YbMg2Sb2 (P-3m1): calculated and measured properties

### Lattice constant a
| source | value | notes |
|---|---|---|
| experiment | 4.65 Å | X-ray diffraction |
| PBEsol | 4.624 Å | calculated |
| r2SCAN | 4.647 Å | calculated |

### Lattice constant c
| source | value | notes |
|---|---|---|
| experiment | 7.54 Å | diffraction |
| PBEsol | 7.407 Å | calculated |
| r2SCAN | 7.454 Å | calculated |

### Mean speed of sound
| source | value | notes |
|---|---|---|
| experiment | 2.786 km/s | polycrystal, 95% dense, 295 K, sing-around ultrasonic |
| r2SCAN+rVV10 | 2.61 km/s | calculated |

### Volume
| source | value | notes |
|---|---|---|
| experiment | 28.24 Å³/atom | diffraction |
| MACE-MPA-0 (machine-learned potential) | 28.87 Å³/atom | calculated |
| HSE06 | 28.5 Å³/atom | calculated |
| rVV10 | 28.94 Å³/atom | calculated |
| r2SCAN+rVV10 | 27.48 Å³/atom | calculated |
| PBE | 28.3 Å³/atom | calculated |
| PBEsol | 27.43 Å³/atom | calculated |
| MACE-MPA-0+D3(BJ) (machine-learned potential) | 27.48 Å³/atom | calculated |
| r2SCAN | 28.02 Å³/atom | calculated |